Simulation summary

nickel indium tin antimonide (Ni4In2SnSb) (Pm, No. 6), on the lattice of Cu4In2SnSb | hybrid DFT (HSE06) | theoretical band gap 0.00 eV
Li-Ti-Pt-Ga compound LiTiPtGa (P42/mmc, No. 131) | DFT (r2SCAN) | theoretical band gap 0.00 eV
Cr-Mn-Pt compound CrMnPt6 (P4/mmm, No. 123), +2% biaxial strain in the (110) plane, other dimensions held | PBEsol+DMFT | theoretical band gap 0.00 eV
Ti-Nb-Co-Pt compound TiNbCo5Pt (Pmm2, No. 25) | DFT (r2SCAN) | theoretical band gap 0.00 eV
AlMn2B2 MAB phase, +2.4% biaxial strain in the (100) plane | PBEsol+SOC | theoretical band gap 0.00 eV; vs experimental value: unstrained AlMn2B2 (Cmmm): band gap 0 eV (metallic, no gap)
Mo2VSe2Te4 (P3m1, No. 156), on the lattice of HfMo2Se2Te4 | HISS | theoretical band gap 0.00 eV
HfPdSb (P-62m), +1% biaxial strain in the (0001) plane | hybrid DFT (HSE06) | theoretical band gap 0.00 eV
SrSbAsO6 (P-31m, No. 162) | HSEsol | theoretical band gap 4.60 eV
AuTl2I3Br2 (P-1, No. 2) | hybrid DFT (HSE06) | theoretical band gap 0.96 eV
Mn-Pt compound Mn3Pt (P-4m2, No. 115), +0.8% uniaxial strain along [100] | DFT (PBEsol) | theoretical band gap 0.00 eV; vs experimental value: unstrained Mn3Pt (cubic L1_2, Pm-3m): band gap 0 eV (metallic, no gap)
Sr-Ca-Pt-Pd compound SrCa3Pt2Pd (R-3m, No. 166), R-3m order with 50% unlike pairs | DFT (r2SCAN) | theoretical band gap 0.00 eV
Ag5Se2Cl (C2/m, No. 12), +2.4% biaxial strain in the (001) plane | hybrid DFT (HSE06) | theoretical band gap 1.39 eV
Ti2S3Te (P3m1, No. 156), at 2 GPa | LDA (VWN) | theoretical band gap 0.00 eV
GaCa2O3Br (P4/nmm, No. 129), at 9 GPa | vdW-DF2 | theoretical band gap 3.40 eV
AuTl5O2Se (P4/mmm, No. 123), on the lattice of Cs5AuO2Se | evGW0@r2SCAN | theoretical band gap 0.21 eV
Ga3InP2As2 (R3m, No. 160) | hybrid DFT (HSE06) | theoretical band gap 1.01 eV
CrIr2Ni9 (P4/mmm) | OFR2 | theoretical band gap 0.00 eV
K2Fr4ICl5 (P-3m1, No. 164), at 4 GPa | DFT (r2SCAN) | theoretical band gap 3.72 eV
Rh-Co-Ru-Al compound Rh2CoRuAl4 (R-3m, No. 166) | hybrid DFT (HSE06) | theoretical band gap 0.00 eV
InAl4P4As (I-4) | rSCAN | theoretical band gap 1.97 eV
alpha-SnSe (Pnma) | r2SCANh | theoretical band gap 1.27 eV; vs experimental value: band gap 0.96 eV (orthorhombic alpha-SnSe, single crystal, 300 K)
LuZn4 (I4/mmm) | r2SCAN+rVV10 | theoretical band gap 0.00 eV
Cu-Pb compound Cu7Pb (I4/mmm, No. 139) | hybrid DFT (HSE06) (remark: doubtful: it relaxed to a cell whose proportions differ from the given one's by over 8%) | theoretical band gap 0.00 eV
TaZrSrBaO6 (P42/mmc, No. 131) | HISS+SOC | theoretical band gap 0.00 eV
anatase-type ZrO2 | DD-r2SCANH | theoretical band gap 6.54 eV; vs experimental value: ZrO2 (P21/c): band gap 5.5 eV
SnGe2SiSe8 (P-4, No. 81), +1% biaxial strain in the (100) plane, other dimensions held | DFT (PBEsol) | theoretical band gap 1.47 eV
Ga4In3SbAs6 (Cm, No. 8) | hybrid DFT (HSE06) | theoretical band gap 0.30 eV
hafnium zirconium sulfide (Hf3ZrS8) (R-3m, No. 166), on the lattice of Hf3VS8 | DFT (PBEsol) | theoretical band gap 0.30 eV
barium lead sulfide (BaPb3S4) (P4/mmm, No. 123) | DFT-LDA | theoretical band gap 0.72 eV
CaB2F8 (P-3m1), +0.8% biaxial strain in the (0001) plane | r2SCAN0 | theoretical band gap 11.47 eV
Mg3SnSi2O8 (C2/m), +1% biaxial strain in the (100) plane | DFT (r2SCAN) | theoretical band gap 2.56 eV
Mn-Co-Al compound MnCo4Al5 (P4/mmm, No. 123), +1.5% uniaxial strain along [100] | PBEsol+DMFT | theoretical band gap 0.00 eV